First-principles data

Within DFT (PBEsol), MnFeCo6 (P4/mmm) (-1.2% (100) biaxial strain) (remark: doubtful) is found to have a magnetic moment per atom of 0.67 μ_B/atom.
GeO2 (Pa-3) (at 6 GPa) was studied in rigid-ion Morse (force field), where its volume equals 8.8 Å3/atom. In the lab, GeO2 (P42/mnm) at ambient pressure shows a volume of 9.26 Å³/atom (diffraction).
Within DFT (PBE), In4AsN3 (P-43m) (+2.25% [111] uniaxial strain) is found to have a unit-cell parameter a of 5.345 Å, a calculated density of 6.268 g/cc, an average nearest-neighbour interatomic distance of 2.280 Å, a shortest N–X distance (X in the first shell) of 2.239 Å, a longest center-to-vertex distance in the N coordination polyhedron of 2.265 Å and a mean strain normal to the load axis of -0.584 %.
Within DFT (PBEsol), ScAlO3 (R3) (R3 order with 50% unlike pairs) (remark: doubtful) is found to have an electron effective mass of 3.66 m0.
PbGe2Se3 (P-3m1) (-0.8% (0001) biaxial strain) was studied in MACE-MPA-0 (machine-learned potential), where its volume equals 24.8 Å3/atom.
layered perovskite Sr2MoO4 (I4/mmm) (-2.4% [100] uniaxial strain) was studied in DFT (PBEsol), where its lattice parameter c equals 12.93 Å, its calculated density equals 5.839 g/cc, its average nearest-neighbour interatomic distance equals 2.113 Å, its shortest Mo–X distance (X in the first shell) equals 1.893 Å, its longest center-to-vertex distance in the Mo coordination polyhedron equals 2.112 Å and its mean strain normal to the load axis equals 0.531 %. As measured, unstrained Sr2MoO4 (K2MgF4 type, I4/mmm) has a = 3.92, c = 12.84 Å.
Within PBE+D3, Li2Pb2Mg2O5 (P-3m1) is found to have a calculated smallest valence-to-conduction band gap at the same k-point of 0.610 eV.
PbGa2H2 (P-3m1) was studied in PET-OMat-S (machine-learned potential), where its VRH shear modulus G equals 10.17 GPa, its aggregate Young's modulus Y (VRH) equals 28.12 GPa, its elastic tensor component C11 equals 78.36 GPa, its elastic tensor component C12 equals 50.17 GPa, its elastic tensor component C13 equals 27.48 GPa and its elastic tensor component C33 equals 37.16 GPa.